compound, space group, case, method, remark, result, experimental value
MoRuN₂, P3̄m1, -, revPBE, -, single-crystal elastic constant C13 246.3 GPa; single-crystal elastic constant C33 616.6 GPa; single-crystal elastic constant C44 146.3 GPa; Poisson's ratio (Hill) 0.352; polycrystalline longitudinal sound velocity 7.049 km/s; v_t (polycrystal) 3.371 km/s, -
ω-Ti, -, -, PBEsol, -, single-crystal elastic constant C13 59.74 GPa; single-crystal elastic constant C33 258.7 GPa; single-crystal elastic constant C44 52.90 GPa; Poisson's ratio (Hill) 0.284; polycrystalline longitudinal sound velocity 6.505 km/s; v_t (polycrystal) 3.575 km/s, "C13 = 60.8 GPa (300 K, measured polycrystal stiffness), C33 = 228.4 GPa (300 K, measured polycrystal stiffness), C44 = 70.5 GPa (300 K, measured polycrystal stiffness); Ti (P63/mmc): longitudinal speed of sound = 6000 m/s (293 K), transverse speed of sound = 3182 m/s (293 K); Ti (α hcp, P63/mmc): Poisson's ratio = 0.32"
SnPb₄Te₅, I4/mmm, -, PBEsol, -, single-crystal elastic constant C13 3.53 GPa; single-crystal elastic constant C33 121.1 GPa; single-crystal elastic constant C44 15.23 GPa; Poisson's ratio (Hill) 0.238; polycrystalline longitudinal sound velocity 3.199 km/s; v_t (polycrystal) 1.877 km/s, -
Al₄PAs₂Sb, P3m1, on the lattice of Ga4PAs2Sb, PBEsol, -, single-crystal elastic constant C13 38.20 GPa; single-crystal elastic constant C33 146.4 GPa; single-crystal elastic constant C44 28.40 GPa; Poisson's ratio (Hill) 0.287; polycrystalline longitudinal sound velocity 5.746 km/s; v_t (polycrystal) 3.142 km/s, -
SnSi₄C₅, I4̄, -, GFN1-xTB (tight binding), -, single-crystal elastic constant C13 139.4 GPa; single-crystal elastic constant C33 302.9 GPa; single-crystal elastic constant C44 157.3 GPa; Poisson's ratio (Hill) 0.242; H_V (empirical estimate) 18.16 GPa; polycrystalline longitudinal sound velocity 9.208 km/s, -
Al₄TeSeS₂, P3m1, -, PBE+D3(BJ), -, single-crystal elastic constant C13 10.53 GPa; single-crystal elastic constant C33 37.09 GPa; single-crystal elastic constant C44 9.79 GPa, -
Al3PAs2, P3m1, -, LDA, -, single-crystal elastic constant C13 40.04 GPa; single-crystal elastic constant C33 156.8 GPa; single-crystal elastic constant C44 39.53 GPa; Poisson's ratio (Hill) 0.261; H_V (empirical estimate) 6.774 GPa; polycrystalline longitudinal sound velocity 6.419 km/s, -
AlWN₂, P3m1, -, PBE, -, single-crystal elastic constant C13 150.3 GPa; single-crystal elastic constant C33 551.4 GPa; single-crystal elastic constant C44 74.33 GPa; ħω_p (directional average) 3.357 eV; Drude ħω_p (ab-plane component) 3.140 eV; c-axis Drude plasma frequency 3.752 eV, -
Mg2Cd2Se3Te, P3m1, -, PBEsol, -, single-crystal elastic constant C13 33.47 GPa; single-crystal elastic constant C33 73.23 GPa; single-crystal elastic constant C44 11.85 GPa; Poisson's ratio (Hill) 0.365; polycrystalline longitudinal sound velocity 3.752 km/s; v_t (polycrystal) 1.730 km/s, -
Zr₃Si₃N₈, R3, -, PBEsol, -, single-crystal elastic constant C13 87.48 GPa; single-crystal elastic constant C33 349.4 GPa; single-crystal elastic constant C44 66.69 GPa; Poisson's ratio (Hill) 0.302; polycrystalline longitudinal sound velocity 7.313 km/s; v_t (polycrystal) 3.893 km/s, -
Co₂TiZrP₂, P4̄m2, -, LDA, -, single-crystal elastic constant C13 130.7 GPa; single-crystal elastic constant C33 346.7 GPa; single-crystal elastic constant C44 99.73 GPa; Poisson's ratio (Hill) 0.280; polycrystalline longitudinal sound velocity 7.290 km/s; v_t (polycrystal) 4.027 km/s, -
WNi, P4/mmm, on the lattice of NiFe, PBEsol, -, single-crystal elastic constant C13 512.1 GPa; single-crystal elastic constant C33 715.1 GPa; single-crystal elastic constant C44 298.7 GPa; max. atomic spin moment m_s 0.000 Bohr magnetons, -
Y₂SeTe₂, P6̄m2, -, PBE, -, single-crystal elastic constant C13 10.51 GPa; single-crystal elastic constant C33 112.4 GPa; single-crystal elastic constant C44 10.16 GPa; Poisson's ratio (Hill) 0.362; polycrystalline longitudinal sound velocity 3.640 km/s; v_t (polycrystal) 1.692 km/s, -
Ru₂TaTi, P4/mmm, -, PBE, -, single-crystal elastic constant C13 203.0 GPa; single-crystal elastic constant C33 293.9 GPa; single-crystal elastic constant C44 87.40 GPa; Poisson's ratio (Hill) 0.347; polycrystalline longitudinal sound velocity 5.359 km/s; v_t (polycrystal) 2.591 km/s, -
YSc2GaN4, I4/mmm, -, r²SCAN+D3(BJ), -, single-crystal elastic constant C13 138.9 GPa; single-crystal elastic constant C33 406.0 GPa; single-crystal elastic constant C44 139.1 GPa; Poisson's ratio (Hill) 0.234; polycrystalline longitudinal sound velocity 8.341 km/s; v_t (polycrystal) 4.918 km/s, -
Zn₃SeTe₂, P3m1, -, PBE+D3(BJ), -, single-crystal elastic constant C13 31.16 GPa; single-crystal elastic constant C33 96.37 GPa; single-crystal elastic constant C44 20.73 GPa, -
NbTaC₂, P4/mmm, -, optB86b-vdW, -, single-crystal elastic constant C13 132.1 GPa; single-crystal elastic constant C33 700.5 GPa; single-crystal elastic constant C44 169.6 GPa, -
LiBaTeF, P4/nmm, -, PBE+D3(BJ), -, single-crystal elastic constant C13 32.39 GPa; single-crystal elastic constant C33 48.46 GPa; single-crystal elastic constant C44 34.19 GPa; Poisson's ratio (Hill) 0.252; polycrystalline longitudinal sound velocity 3.898 km/s; v_t (polycrystal) 2.244 km/s, -
calcite-type VBO₃, -, -, PBE, -, single-crystal elastic constant C13 118.6 GPa; single-crystal elastic constant C33 230.6 GPa; single-crystal elastic constant C44 86.31 GPa; max. atomic spin moment m_s 1.589 Bohr magnetons; Poisson's ratio (Hill) 0.286; polycrystalline longitudinal sound velocity 8.840 km/s, -
stishovite (SiO₂), -, at 8 GPa, BLYP+D3, -, single-crystal elastic constant C13 186.3 GPa; single-crystal elastic constant C33 716.3 GPa; single-crystal elastic constant C44 245.2 GPa, "SiO2 (stishovite (rutile structure), P42/mnm) at ambient pressure: C13 = 203 GPa (298 K), C33 = 776 GPa (298 K), C44 = 252 GPa (298 K)"
Al₄Se₃S, P3m1, -, LDA, -, single-crystal elastic constant C13 10.89 GPa; single-crystal elastic constant C33 33.38 GPa; single-crystal elastic constant C44 8.39 GPa, -
AlGa₂AsSb₂, P3m1, -, r2SCAN, -, single-crystal elastic constant C13 27.83 GPa; single-crystal elastic constant C33 123.9 GPa; single-crystal elastic constant C44 33.04 GPa, -
B6N5Sb, R32, -, GFN1-xTB (tight binding), doubtful: it relaxed to a cell whose proportions differ from the given one's by over 8%, single-crystal elastic constant C13 15.74 GPa; single-crystal elastic constant C33 43.59 GPa; single-crystal elastic constant C44 13.53 GPa, -
GaInBi₂O₆, P6̄m2, -, PBE, -, single-crystal elastic constant C13 114.8 GPa; single-crystal elastic constant C33 179.3 GPa; single-crystal elastic constant C44 66.00 GPa, -
AlGa₃O₆, R3, -, PBE, -, single-crystal elastic constant C13 112.5 GPa; single-crystal elastic constant C33 349.1 GPa; single-crystal elastic constant C44 81.04 GPa; Poisson's ratio (Hill) 0.295; polycrystalline longitudinal sound velocity 7.709 km/s; v_t (polycrystal) 4.154 km/s, -
TiAl₂SrO₆, P4/mmm, -, PBEsol, -, single-crystal elastic constant C13 98.49 GPa; single-crystal elastic constant C33 381.1 GPa; single-crystal elastic constant C44 119.4 GPa; Poisson's ratio (Hill) 0.234; polycrystalline longitudinal sound velocity 8.746 km/s; v_t (polycrystal) 5.153 km/s, -
Ba₈As₄OH₂, I4/mmm, -, r2SCAN, -, single-crystal elastic constant C13 18.63 GPa; single-crystal elastic constant C33 82.62 GPa; single-crystal elastic constant C44 14.68 GPa; Poisson's ratio (Hill) 0.277; polycrystalline longitudinal sound velocity 3.607 km/s; v_t (polycrystal) 2.003 km/s, -
HgMgS₂, R3m, -, PBE+D3, -, single-crystal elastic constant C13 43.63 GPa; single-crystal elastic constant C33 85.99 GPa; single-crystal elastic constant C44 13.19 GPa, -
WPbSe₄, I4₁/a, -, r²SCAN+rVV10, -, single-crystal elastic constant C13 30.00 GPa; single-crystal elastic constant C33 33.37 GPa; single-crystal elastic constant C44 5.53 GPa; Poisson's ratio (Hill) 0.397; polycrystalline longitudinal sound velocity 2.602 km/s; v_t (polycrystal) 1.076 km/s, -
Ga₂AlP₂As, I4̄m2, -, PBE, -, single-crystal elastic constant C13 51.29 GPa; single-crystal elastic constant C33 108.0 GPa; single-crystal elastic constant C44 59.50 GPa, -
CuIr, P4/mmm, -, PBE, -, single-crystal elastic constant C13 197.2 GPa; single-crystal elastic constant C33 234.5 GPa; single-crystal elastic constant C44 100.9 GPa; ħω_p (directional average) 7.276 eV; Drude ħω_p (ab-plane component) 7.888 eV; c-axis Drude plasma frequency 5.862 eV, -
NaGe₂, P3̄m1, -, PBEsol, -, single-crystal elastic constant C13 15.50 GPa; single-crystal elastic constant C33 32.30 GPa; single-crystal elastic constant C44 10.27 GPa; Poisson's ratio (Hill) 0.274; polycrystalline longitudinal sound velocity 3.699 km/s; v_t (polycrystal) 2.064 km/s, -